First-principles data

Crystal; Theory; Remark; Result; expt.
green phase BaDy2CuO5; RPBE; -; formation energy -2.5 eV/atom; -
rutile-type iron difluoride; PBE+D3; D3 may have made this false; "elastic constant C33 161 GPa; elastic constant C44 32.9 GPa; elastic constant C66 73.2 GPa"; C33 = 173.2 GPa (298 K)